Computed values

GaAl$_{6}$P$_{7}$ (No. 160) was studied in GFN1-xTB (tight binding), where its K$_{0}$ equals 68 GPa. Within GFN1-xTB (tight binding), ordered W$_{0.25}$Mo$_{0.75}$S$_{2}$ (No. 44) (remark: doubtful: it relaxed to a cell whose proportions differ from the given one's by over 8%) is found to have a K$_{0}$ of 56 GPa. ordered Mg$_{0.75}$Zn$_{0.25}$O (No. 166) was studied in MACE-MPA-0 (machine-learned potential), where its K$_{0}$ equals 154 GPa. Within MACE-MPA-0 (machine-learned potential), PbGe$_{3}$Se$_{2}$Te$_{2}$ (No. 12) is found to have a K$_{0}$ of 37 GPa. Within PET-OMat-S (machine-learned potential), MgNiS$_{2}$ (No. 227) is found to have a K$_{0}$ of 81 GPa. Ga$_{3}$Al$_{3}$P$_{5}$As (No. 156) was studied in GFN1-xTB (tight binding), where its K$_{0}$ equals 67 GPa. LuCeSn$_{6}$ (No. 123) was studied in SevenNet-0 (machine-learned potential), where its K$_{0}$ equals 62 GPa. In experiments on CsI (Pm-3m), the bulk modulus is 12.6 GPa (295 K, average of room-temperature measurements in Landolt-Börnstein). Within PET-MAD-S 1.6 (machine-learned potential), CsCl-type cesium iodide is found to have a K$_{0}$ of 12 GPa. Experiment gives TiAl3 (tI8, I4/mmm) a bulk modulus of 105.6 GPa (polycrystal, average of single-crystal constants). Within MACE-MPA-0 (machine-learned potential), cubic titanium trialuminide is found to have a K$_{0}$ of 115 GPa. Zn3SSeTe (P3m1) was studied in Stillinger-Weber (force field), where its K$_{0}$ equals 91 GPa. Experimentally, Sn (β, I41/amd) has a bulk modulus of 58.2 GPa (293 K). Within PET-OMAD-S (machine-learned potential), Sn (Pm-3m) is found to have a K$_{0}$ of 50 GPa. MnFeB$_{2}$ (No. 26) was studied in MACE-MPA-0 (machine-learned potential), where its K$_{0}$ equals 197 GPa. Within GFN1-xTB (tight binding), PbSi$_{2}$N$_{4}$ (No. 122) is found to have a K$_{0}$ of 135 GPa. Ta2MoN3 (P3) was studied in MACE-MPA-0 (machine-learned potential), where its K$_{0}$ equals 246 GPa. Mg$_{2}$GeSiO$_{6}$ (No. 9) was studied in SevenNet-l3i5 (machine-learned potential), where its K$_{0}$ equals 96 GPa. CrMnSe2 (Imm2) was studied in MACE-MPA-0 (machine-learned potential), where its K$_{0}$ equals 57 GPa.